WC gives the bismuth antimonide BiSb (Fm-3m, no. 225) (remark: doubtful: it includes the strain energy of another functional's geometry) an E_f of 0.03 eV/atom.

DFT (PBE) gives the bismuth ruthenium oxide BiRuO3 (R3m, no. 160) (using the BiAlO3 cell parameters) a mean nearest-neighbour (NN) spacing of 2.007 Å and an average Ru-site bond length (6 nearest neighbors) of 1.946 Å.

DFT (PBE) predicts that InAlO3 (R32) (-1.2% biaxial strain in the (10-10) plane) has a length of lattice vector c of 13.61 Å, a mass density of 5.861 g/cm³, a mean nearest-neighbour (NN) spacing of 1.976 Å, a d_min(Al–first shell) of 1.920 Å, a maximum first-shell bond length around aluminum of 2.007 Å and a (10-10) out-of-plane strain of 1.015 %.

DFT (PBE) gives perovskite LaInO3 an electron band mass of 0.48 m0.

DFT (PBEsol) predicts that Mo2Si3C5 (P3m1) has a mass density of 4.957 g/cm³, a mean nearest-neighbour (NN) spacing of 1.916 Å, an a-axis lattice constant of 3.088 Å, a length of lattice vector c of 13.63 Å and an average Mo-site bond length (4 nearest neighbors) of 2.037 Å.

SevenNet-l3i5 (machine-learned potential) gives ordered Sn0.4375Si0.5625 (R3m, no. 160) ((0001) biaxial strain, ε_∥ = -4.5%, ε_⊥ = 0) an E(ε) − E(0) of 47.54 meV per atom and a half-trace of the in-plane stress tensor (compression negative) of -7.005 GPa.

DFT (PBEsol) gives Ti2V2Mn2FeCo (P4mm, no. 99) (uniaxial strain ε = +1% along [001]) an a-axis lattice constant of 4.061 Å, a length of lattice vector c of 5.826 Å, a mass density of 7.297 g/cm³, a mean nearest-neighbour (NN) spacing of 2.474 Å, a d_min(Co–first shell) of 2.497 Å and a maximum first-shell bond length around cobalt of 3.027 Å.

DFT (PBE) gives the zirconium iron antimonide Zr3Fe4Sb2 (P-62m, no. 189) (under 6 GPa) a N(E) within ~0.2 eV of E_F of 0.773 states/eV per atom.

revPBE predicts that NbSF2 (P4/mmm, no. 123) (biaxial ε_∥ = -1.5%, (001) plane) has a N(E) within ~0.2 eV of E_F of 0.471 states/eV per atom, a Fermi velocity averaged over the Fermi surface of 4.921 10⁵ m/s and a half-trace of the in-plane stress tensor (compression negative) of -4.255 GPa.

PBE+U predicts that intermetallic Mg9Gd2Os4Zn8 (I-42m, no. 121) has a largest atomic spin magnetic moment of 6.970 μB.

When CaI2 (P-3m1) is measured, the band gap is 6.0 eV. DFT (PBEsol) predicts that the calcium iodide CaI2 (Pnnm, no. 58) has a calculated electronic band gap of 3.34 eV.

DFT (PBE) gives SnGeSiN4 (Pm, no. 6) ((001) biaxial strain, ε_∥ = +2%, ε_⊥ = 0) a mean nearest-neighbour (NN) spacing of 1.844 Å, a d_min(Sn–first shell) of 2.012 Å and a maximum first-shell bond length around tin of 2.129 Å.

hybrid DFT (HSE06) predicts that ZnSiN2 (P3m1, no. 156) has a calculated electronic band gap of 1.84 eV.

In the lab, unstrained MgFe2O4 (P4122) shows a volume of 9.98 Å³/atom (diffraction). DFT (PBEsol) gives the magnesium iron oxide MgFe2O4 (I4_1/amd, no. 141) (uniaxial strain ε = -0.8% along [100]) an atomic volume of 10.7 Å^3/atom.

MACE-MPA-0 (machine-learned potential) predicts that Fe (Im-3m) (-1.6% biaxial strain in the (001) plane) has an E(ε) − E(0) of 5.259 meV per atom and a half-trace of the in-plane stress tensor (compression negative) of -4.370 GPa.

r2SCAN+rVV10 gives the lead beryllium sulfide PbBeS2 (P-6m2, no. 187) an E_f of -0.66 eV/atom.